Calculations on ZrCu2Zn (space group Fm-3m, cubic) with r2SCAN yield a calculated electronic band gap of 0.00 eV.
Calculations on cubic AlAs with PBE+rVV10L yield a calculated electronic band gap of 1.42 eV. Experiment gives it a band gap of 2.16 eV.
Calculations on PbZnS2 (space group P-4m2, tetragonal) (in the CdZnS2 lattice) with HSE06 yield a calculated electronic band gap of 0.78 eV.
Calculations on c-BP (external pressure of 20 GPa) with GW (G0W0@PBE) yield a calculated electronic band gap of 1.75 eV. Measurements on BP (adamantine, F-43m) at ambient pressure find a band gap of 2.0 eV (300 K).
With PBE0@PBE, we obtain for ordered Cd0.5Zn0.5S (space group P3m1, trigonal) a calculated electronic band gap of 3.17 eV.
Calculations on HAlO2 (space group Pmn21) (-1.5% biaxial strain in the (001) plane) with GW (G0W0@PBE) yield a calculated electronic band gap of 9.18 eV.
Calculations on Au2S (space group Pn-3m) (+1% biaxial strain in the (001) plane) with TPSS yield a calculated electronic band gap of 1.99 eV.
Calculations on beta-cristobalite SiO2 (space group I-42d, tetragonal) ((001) biaxial strain, ε = +0.75%) with HSE06@PBE yield a calculated electronic band gap of 7.67 eV. As measured, unstrained SiO2 (phase not stated) has a band gap of 9.0 eV (indirect).